Calculated properties

Within r2SCAN+rVV10, vanadium(III) iodide (VI3) in Cmcm, #63 is found to have a volume of 35.9 Å³/atom.
MgSnP2 in Cc was studied in r2SCANh, where its volume equals 27.8 Å³/atom.
AcNi2Sn2 in P4/nmm, #129 was studied in DFT (r2SCAN), where its net moment equals 0.00 μB/atom.
Within DFT-PBE, zirconium oxide (ZrO2) in P4_2/nmc, #137 is found to have a volume of 11.5 Å³/atom. Experimentally, ZrO2 (P42/nmc) has a volume of 11.13 Å³/atom (diffraction).